Calculated properties

Calculations on rhombohedral Bi (R-3m) (-1.5% uniaxial strain along [1-100]) with HSE12s (remark: without LO-TO splitting) yield a highest phonon wavenumber at q = 0 (without LO–TO splitting) of 119 cm-1. In the lab, unstrained Bi (rhombohedral, R-3m) shows a highest zone-centre phonon of 100 cm⁻¹ (inelastic neutron scattering).
Calculations on LiVOsSn (F-43m, No. 216) with DFT-r2SCAN yield a density of 10.31 g/cc, a mean nearest-neighbor separation of 2.677 angstrom, an a of 6.183 angstrom and an average Sn-site bond length (8 nearest neighbors) of 2.677 angstrom.
With evGW0@r²SCAN, we obtain for TlBiS2 (R3m) (on the lattice of TlBiSe2) a calculated electronic band gap of 1.66 eV. Measurements on unstrained TlBiS2 (R-3m) find a band gap of 0.4 eV.
With r²SCAN+rVV10, we obtain for WNiB (Cmcm, No. 63) a volume per atom of 10.3 Å^3/atom.
With DFT-HSE06, we obtain for NbRhZn (I4mm, No. 107) a DOS within ~0.2 eV of EF of 0.448 states/eV per atom and a mean Fermi velocity ⟨vF⟩ of 3.337 10⁵ m/s.
Calculations on ordered Mg0.25Cd0.75S (I-42m, No. 121) with DFT-HSE06 yield a calculated smallest direct gap of 2.686 eV.
With DFT-HSE06, we obtain for KSrI3 (Cmcm, No. 63) (at 2 GPa) a calculated smallest direct gap of 4.857 eV.
Calculations on NaLi2TlI4 (Cmmm) with DFT-r2SCAN yield a formation energy of -1.30 eV atom⁻¹.
With DFT-r2SCAN, we obtain for CuScW2O8 (C2/c, No. 15) a highest Gamma-point phonon wavenumber of the calculated cell of 873.6 cm-1.
Calculations on ZnO (R3m) (+1.5% uniaxial strain along [0001]) with DFT-PBEsol yield a volume per atom of 11.8 Å^3/atom. As measured, unstrained ZnO (P63mc) has a volume of 11.90 Å³/atom (298 K, diffraction).
With MACE-MPA-0 (machine-learned potential), we obtain for TiPd4 (I4/m, No. 87) an elastic constant C44 of 86.31 GPa, a Poisson's ratio νH in the Hill approximation of 0.353, a polycrystalline longitudinal sound velocity of 4.750 km s⁻¹, a transverse wave speed cT in a polycrystalline solid of 2.265 km s⁻¹ and a ΘD (elastic) of 305.6 K.
Calculations on Pd2Ge (P4/nmm, No. 129) with DFT-PBEsol yield a room-temperature resistivity of 31.6 μΩ cm.
With DFT-PBEsol, we obtain for RbNaMgO2 (C2/c, No. 15) (at 5 GPa) a calculated electronic band gap of 3.09 eV.
Calculations on GaAlAsN (P3m1) with DFT (LDA) yield a volume per atom of 16.2 Å^3/atom.
Calculations on LiAgHgSiSe3Te (P1, No. 1) with DFT-r2SCAN yield a volume per atom of 26.3 Å^3/atom.
Calculations on Ti2Cu (P21/m, No. 11) with PET-MAD-S 1.6 (machine-learned potential) (remark: doubtful) yield a formation energy of -0.06 eV atom⁻¹. Experimentally, Ti2Cu (I4/mmm) has a formation enthalpy of -0.08499 eV/atom (calorimetry).